Within HSE06, the Pd-Zn-In compound Pd6ZnIn5 [C2/m] (remark: doubtful: it includes the strain energy of another functional's geometry) is found to have a formation energy per atom of -0.71 eV/atom. Tin at the germanium position in Sr3GeO5 [I4/mcm] (1 in 4) was studied in r2SCAN, where its substitutional energy equals 2.29 eV. Within HSE06, Hf substituting for Sc in ScAlGe [P4/nmm] (1 in 8) is found to have a mean density of states in a window of roughly ±0.4 eV centred on EF of 0.369 states/eV per atom. A neutral vacancy on the gold sublattice in gold niobium sulfide (AuNbS3) [Cmcm] (30-atom cell, from the pure elements) was studied in PBEsol, where its formation enthalpy equals 0.37 eV. Within HSE06, L12 CuPd3 (311) (11.5 Å film) (remark: doubtful: it includes the strain energy of another functional's geometry) is found to have a surface energy of 1.56 J/m^2. Within HSE06, the (010) surface of La2WO6 [Pmn21] (8.8 Å film) is found to have a surface energy of 0.60 J/m^2. A neutral P vacancy (site 2 of 3) in Ga8P5Sb3 [R3] (32-atom cell) was studied in r2SCAN, where its mean outward displacement of first-shell atoms from the defect site equals -0.254 Å and its largest displacement magnitude among host-lattice atoms equals 1.231 Å. A neutral Ga vacancy in Ca4CuGa [I422] (24-atom cell) was studied in r2SCAN, where its mean outward displacement of first-shell atoms from the defect site equals 0.083 Å and its largest displacement magnitude among host-lattice atoms equals 0.281 Å. The (10-11) facet of Sr-In-Ga compound Sr4In2Ga [R-3m] (14.3 Å film) was studied in BEEF-vdW, where its work function φ equals 3.02 eV. Within MS-B86bl, lanthanum at the yttrium position in barium yttrium palladium oxide (Ba2YPdO6) [Fm-3m] (1 in 4) is found to have a mean density of states in a window of roughly ±0.4 eV centred on EF of 0.838 states/eV per atom. Pr2O2Te [I4/mmm] was studied in PBEsol, where its a equals 3.962 Å, its lattice parameter c equals 12.64 Å, its density ρ equals 7.387 g/cm^3, its average nearest-neighbor distance equals 2.528 Å and its shortest interatomic distance equals 2.301 Å. In experiments on Pr2O2Te (I4/mmm), a = 4.054, c = 12.826 Å (powder X-ray diffraction). the Ca-La-Au-Zn compound CaLaAuZn [F-43m] was studied in mBEEF, where its mean density of states in a window of roughly ±0.4 eV centred on EF equals 0.656 states/eV per atom.